* Heusler Cu2HfAl: r2SCAN bulk modulus B_0 149 GPa
* kesterite Na2ZnSnS4: r2SCAN bulk modulus B_0 33 GPa
* AgIn2SbTe2 (space group I-4m2): r2SCAN+rVV10 bulk modulus B_0 45 GPa
* larnite (Ca2SiO4): r2SCAN bulk modulus B_0 109 GPa; vs expt.: bulk modulus 103 GPa (powder)
* Pd13B2 (space group P-1): r2SCAN bulk modulus B_0 173 GPa
* CaGd2Ni2Sn7 (space group Cmmm, no. 65): r2SCAN bulk modulus B_0 71 GPa
* FeSc7W12O48 (space group P1, no. 1): r2SCAN bulk modulus B_0 35 GPa
* FeCo10B3 (space group Fm-3m): r2SCAN bulk modulus B_0 224 GPa
* Na2Pb3Br8 (space group R-3m, no. 166): r2SCAN+rVV10 bulk modulus B_0 17 GPa
* La4Mg3O9 (space group Cc, no. 9): r2SCAN bulk modulus B_0 105 GPa
* Fe5Ga3Ge2 (space group C2/m, no. 12): r2SCAN bulk modulus B_0 116 GPa
* 2H-CuScO2 (space group P63/mmc, no. 194): r2SCAN+U+rVV10 bulk modulus B_0 151 GPa